| crystal | symmetry | case | measured | method | remark | result |
|---|---|---|---|---|---|---|
| Cu2Ba3O5 | Immm | - | - | HSE06 | - | phonon mean free path at 50% cumulative lattice thermal conductivity at 300 K (BTE, HSE06) 22.3 nm; fraction of the scattering of heat-carrying phonons arising from four-phonon (4ph) processes in an HSE06 Boltzmann transport calculation at 300 K 5.1 % |
| Co4Ge3Sb6Te3 | R-3 | temperature: 300, bands: hse06, carriers: electrons, doping: 19 | - | perturbation theory (r²SCAN) | - | AMSET input high-frequency relative permittivity 24.8 |
| Sn16AuBa2 | C2/m | - | - | r2SCAN | - | net magnetic moment μ 0.0 μB per atom |
| Cd2Tl2O3 (10-2) | P21/c | - | - | r2SCAN | perhaps lowered by a distortion | surface energy γ 0.2 J/m2 |
| Ge9Si | R3m | - | - | r2SCAN | - | B_0 74 GPa |
| AlCl3 | I4132 | temperature: 300, mass of: Al, mass: 69.7 | - | Boltzmann equation in r²SCAN, with Al's mass set to 69.7 | - | mean relative phonon linewidth at 300 K (BTE, r2SCAN, one element's mass changed) 2.40 %; four-phonon contribution to the total scattering rate of heat-carrying phonons at 300 K with one element's mass modified (BTE, r2SCAN) 6.2 % |
| SiTe2 | I-42d | - | - | HSE06 | - | calculated energy band gap 1.8 eV |
| Bi2PtCs6 | R-3m | - | - | HSE06 | - | calculated energy band gap 0.0 eV |
| NiCo2 | Pnma | - | - | phonons alone in PBEsol, with the spins held in order, at 300 K | - | resistivity due to electron-phonon scattering at 300 K 2.44 uOhm cm; phonon-limited electron MFP at 300 K 63.6 nm |
| Al32O47 | P1 | - | - | r2SCAN | - | calculated energy band gap 4.3 eV |
| alpha-SnS | - | - | volume 24.31 Å³/atom (diffraction) | r²SCAN+D4 | - | V/N 26 Å³/atom |
| Cu2PbO2 | C2/c | temperature: 900, bands: hse06, carriers: electrons, doping: 19 | - | perturbation theory (r²SCAN+U) | - | AMSET input high-frequency relative permittivity 7.0 |
| ZnNH2Cl | Pna21 | - | - | r2SCAN | - | B_0 20 GPa |
| SnInBa4Sb2O12 (11-26) | R-3m | - | - | PBEsol | - | vacuum work function 3.5 eV |
| GeSbTe | P3m1 | temperature: 300, bands: hse06, carriers: electrons, doping: 19 | - | r²SCAN's bands fitted to HSE06's (with spin-orbit coupling) | - | E_g used (HSE06+SOC) 0.05 eV |
| MoB | I41/amd | - | Young's modulus 345 GPa (α, 298 K) | r2SCAN | - | shear modulus μ 217 GPa; Young modulus 533 GPa |